Formula, Space group, Case, Theory, Remark, Result, experiment
Pb7S5SeTe, Imm2, "neutral Te-on-Pb antisite (site 7 of 7), 28-atom cell, from the pure elements", SevenNet-0 (machine-learned potential), -, E_f 1.61 eV, -
ZrTa₂C₃, "I4/mmm, no. 139", -, r2SCAN meta-GGA, -, a-axis lattice constant 3.214 Å; cell length c 13.60 Å; density 11.56 g/cc; average nearest-neighbor distance 2.238 Å; shortest interatomic distance d_min 2.222 Å, -
Hf₂Nb₃C₅, "C2/m, no. 12", -, SOGGA, -, electronic DOS in a window of about ±0.4 eV centered on the Fermi energy 0.298 states/eV per atom, -
(111)-oriented AuCu3-type Pu₃Ga surface, -, d_slab = 10.3 Å, DFT (PBEsol), not the ground state, average nearest-neighbor distance 3.079 Å; film thickness (nucleus to nucleus) 7.782 Å; shortest interatomic distance d_min 3.073 Å, -
CuInSn, "F4̄3m, no. 216", "Ga dopant on an In site, x_Ga = 25%", r2SCAN meta-GGA, doubtful, electronic DOS in a window of about ±0.4 eV centered on the Fermi energy 0.323 states/eV per atom, -
(010)-oriented ordered Cd₀.₈Zn₀.₂S surface, "Imm2, no. 44", d_slab = 10.2 Å, PBEsol+D3(BJ), -, ionization potential 5.99 eV, -
GeCu₂O₄, "Fddd, no. 70", -, SCAN+rVV10, not the ground state, largest local spin magnetic moment μ_spin 0.693 Bohr magnetons, "GeCu2O4 (I41/amd): ordered moment = 0.89 μB (for Cu, 2 K, neutron powder diffraction)"
(110)-oriented VIrCuGa surface, "F4̄3m, no. 216", d_slab = 18.9 Å, r2SCAN meta-GGA, -, electronic DOS in a window of about ±0.2 eV centered on the Fermi energy 0.410 states/eV per atom, -